First-principles data

When the Ge_{As} defect (site 7 of 7) in Ga2In5As7 (P1, triclinic) (1 in 14) is calculated with HSE06 hybrid DFT, the calculated largest gap near EF is 0.394 eV and the calculated energy of the lowest unoccupied state relative to the highest occupied state is 0.000 eV. When Sn substituting for Bi in Ba2ScBiO6 (Fm-3m) (1 in 4) is calculated with HSE06 hybrid DFT, the calculated largest gap near EF is 3.055 eV, the calculated energy of the lowest unoccupied state relative to the highest occupied state is 0.000 eV and the maximum spin magnetic moment on a single atom is 0.108 μB. We ran HSE06+D3(BJ) on the Na_{Ti} defect in 1T-TiS2 (1 in 9) and found that its calculated largest gap near EF is 0.798 eV and its calculated energy of the lowest unoccupied state relative to the highest occupied state is 0.000 eV. In experiments on TiS2 (P-3m1), the band gap is 0.3 eV (give or take 0.1, an indirect gap, at an unstated temperature, by angle-resolved photoemission, on a nearly stoichiometric sample). We ran HSE06 hybrid DFT on Cd2BaCs2Se4 (C2/m, monoclinic) and found that its calculated largest gap near EF is 2.382 eV and its calculated energy of the lowest unoccupied state relative to the highest occupied state is 2.382 eV. We ran r2SCAN+D3(BJ) on the V_{Sc} (q = 0) defect (site 1 of 4) in ordered YSc2.5Ga0.5N4 (C222, orthorhombic) (32-atom cell) and found that its calculated largest gap near EF is 1.109 eV and its calculated energy of the lowest unoccupied state relative to the highest occupied state is 0.000 eV. We ran HISS+SOC on Sn substituting for Pb (next to 3 S and 3 Se) in Pb5S2Se2Te (Cm) (1 in 15) (remark: doubtful: the cells may differ in a second way, such as a distortion that only some of them made, so their differences needn't come from the stated change) and found that its calculated largest gap near EF is 0.713 eV and its calculated energy of the lowest unoccupied state relative to the highest occupied state is 0.713 eV. When the Cd_{In} defect in InSiTe3 (P-31m, trigonal) (1 in 6) is calculated with r2SCAN+D3(BJ), the calculated largest gap near EF is 0.586 eV and the calculated energy of the lowest unoccupied state relative to the highest occupied state is 0.000 eV. We ran HSE06 hybrid DFT on the O_{F} defect in fluorite CaF2 (12.5% O) (remark: doubtful: the cell's symmetry or starting geometry may have kept it from a lower structure) and found that its calculated largest gap near EF is 6.556 eV and its calculated energy of the lowest unoccupied state relative to the highest occupied state is 0.000 eV. In the lab, undoped CaF2 (Fm-3m) shows a band gap of 12.6 eV. We ran PBEsol+D3(BJ) on a neutral Se-on-Te antisite in Al2TeSe4 (I4/m) (28-atom cell) and found that its calculated largest gap near EF is 1.290 eV and its calculated energy of the lowest unoccupied state relative to the highest occupied state is 1.290 eV. We ran HSE06 hybrid DFT on ordered ZnS0.25Te0.75 (P3m1, trigonal) and found that its calculated largest gap near EF is 1.386 eV and its calculated energy of the lowest unoccupied state relative to the highest occupied state is 1.386 eV. We ran DFT (PBEsol) on Al2InP3 (R3, rhombohedral) and found that its calculated largest gap near EF is 1.628 eV and its calculated energy of the lowest unoccupied state relative to the highest occupied state is 1.628 eV. We ran HSE06+D3 on PtZrS3Se (P3m1, trigonal) and found that its calculated largest gap near EF is 0.997 eV and its calculated energy of the lowest unoccupied state relative to the highest occupied state is 0.997 eV.